First-principles data

According to revTPSS, Fe2BP3O12 in P6_3/m, no. 176 (remark: in its own antiferromagnetic order) has a net magnetic moment of 0.0 μB per atom.
At the PBE+U level, columbite manganese(II) niobate (remark: in its own antiferromagnetic order) shows a net magnetic moment of 0.0 μB per atom.
At the PBE+U level, lacunar spinel GaV4Se8 in F-43m shows a net magnetic moment of 0.5 μB per atom. Experimentally, GaV4Se8 (rhombohedral distorted lacunar spinel, R3m) has a saturation moment per atom of 0.06538 μB (1.8 K, SQUID magnetometry).
According to rev-vdW-DF2, CePt in Cmcm has a net magnetic moment of 0.3 μB per atom.
At the BEEF-vdW level, alpha-dicobalt silicide shows a net magnetic moment of 0.3 μB per atom.
At the r2SCAN+D4 level, UB4 (uranium tetraboride) in P4/mbm, no. 127 (remark: in its own antiferromagnetic order) shows a net magnetic moment of 0.0 μB per atom.
According to revPBE, cubic elpasolite MnKCs2F6 has a net magnetic moment of 0.4 μB per atom.
At the PBE0 level, rock salt uranium(III) nitride shows a net magnetic moment of 0.1 μB per atom.
At the B3LYP level, uvarovite (Cr2Ca3Si3O12) (remark: in its own antiferromagnetic order) shows a net magnetic moment of 0.0 μB per atom.
At the revPBE level, TiOBr (titanium(III) oxybromide) in Pmmn, no. 59 (remark: in its own antiferromagnetic order) shows a net magnetic moment of 0.0 μB per atom.
According to revPBE, NiPS3 (nickel hexathiohypodiphosphate) in C2/m, no. 12 (remark: it relaxed far from the starting structure; in its own antiferromagnetic order) has a net magnetic moment of 0.0 μB per atom.
At the vdW-DF2 level, corundum-type divanadium trioxide (remark: in its own antiferromagnetic order) shows a net magnetic moment of 0.0 μB per atom.
According to r2SCAN+D4, rock salt cobaltous oxide (remark: in its own antiferromagnetic order) has a net magnetic moment of 0.0 μB per atom.
According to BEEF-vdW, Heusler Mn2VGa in Fm-3m has a net magnetic moment of 0.5 μB per atom. In experiments on Mn2VGa (Fm-3m), the net moment is 0.47 μB/atom (at 5 K, on a polycrystal).
At the rev-vdW-DF2 level, chalcopyrite manganese germanium diarsenide (remark: in its own antiferromagnetic order) shows a net magnetic moment of 0.0 μB per atom.
According to PBE0, Mn2BaSb2 in I4/mmm, no. 139 (remark: in its own antiferromagnetic order) has a net magnetic moment of 0.0 μB per atom.